Computed values

| compound | symmetry | system | functional | remark | result | measured |
|---|---|---|---|---|---|---|
| Y₃Ca₅S₈ | R3̄m, #166 | hafnium incorporated on the calcium sublattice (Hf_{Ca}) (site 1 of 3), 1-in-10 replacement | HSE06 | - | density of states within about 0.4 eV of the Fermi energy 0.298 states/eV per atom | - |
| sodium zinc arsenate (NaZnAsO₄) | I4̄, #82 | (100)-oriented surface, film 12.8 angstroms in thickness | LDA | - | E_vac − E_CBM 4.48 eV | - |
| Cu₃Mg₂Ge | P6₃/mmc, #194 | cadmium incorporated on the magnesium sublattice (Cd_{Mg}), 1-in-12 replacement | PBEsol | - | substitution energy E_sub 0.52 eV | - |
| IrMgGe | P4/nmm, #129 | - | PBEsol | - | stiffness matrix element C33 194.2 GPa; stiffness matrix element C44 24.90 GPa; Poisson's ratio νH in the Hill approximation 0.320; longitudinal sound velocity vl (polycrystalline) 4.385 km s⁻¹; transverse elastic wave velocity in the polycrystal 2.258 km s⁻¹; Debye temperature from elastic wave velocities 292.7 K | - |
| potassium trichlorogermanate (KGeCl₃) | P1̄, #2 | neutral chlorine vacancy (V_{Cl}) (2-fold site), 30-atom supercell | HSE06 | - | calculated width of the largest electronic gap close to EF 2.339 eV; calculated occupied-unoccupied gap 1.972 eV; net spin magnetic moment per cell 1 Bohr magnetons; largest local magnetic moment (spin contribution) 0.311 Bohr magnetons | - |
| Al₃Ni₃Co(100) slab | Imm2, #44 | film 5.3 angstroms in thickness | EAM (force field) | - | surface energy γ 2.29 J m⁻² | - |
| Ru2NiB2 | P4/mbm | - | SG4 | - | density of states within about 0.4 eV of the Fermi energy 0.650 states/eV per atom | - |
| delafossite AgInO2 | R-3m | Zr substituting for In, 1 in 7 | PBEsol | - | substitution energy E_sub -4.33 eV | - |
| CsH₆AsC₂Se₂ | C2/c, #15 | silicon incorporated on the arsenic sublattice (Si_{As}), 1-in-4 replacement | GW (G0W0@r2SCAN) | - | calculated occupied-unoccupied gap 2.893 eV | - |
| ZnMgSn₄O₆ | Pm, #6 | - | HSE06+BSE | - | median of the optical transition energies 3.589 eV | - |
| V₇SiAl₄C₄ | P3̄m1, #164 | middle dopant–dopant configuration | HSE06 | - | density of states within about 0.4 eV of the Fermi energy 0.430 states/eV per atom | - |
| Zr2TiPdTe8 | Pm | sheet, 2 layers | r2SCAN+rVV10 | - | density of states within about 0.2 eV of the Fermi energy 0.291 states/eV per atom | - |
| InAg₂MgBa | I4̄m2, #119 | strontium incorporated on the barium sublattice (Sr_{Ba}), 1-in-5 replacement | HLE17 | - | density of states within about 0.4 eV of the Fermi energy 0.558 states/eV per atom | - |
| Al₆In₂AsSb₇ | P3m1, #156 | neutral antimony vacancy (V_{Sb}) (site 5 of 7), 48-atom supercell, elemental reference states | rMS-RPBEl | doubtful: it includes the strain energy of another functional's geometry | ΔEf 3.55 eV | - |
| IrNb₈ | Fmmm, #69 | neutral iridium vacancy (V_{Ir}), 36-atom supercell | r2SCAN | - | density of states within about 0.4 eV of the Fermi energy 0.970 states/eV per atom | - |
| MgZn4O5 | Immm | (010) surface, 6.4 Å film | HISS | - | calculated lowest direct bandgap 3.650 eV | Zn0.8Mg0.2O (alloy, Fm-3m): smallest direct gap 4.73 eV (film, abstract says band gap) |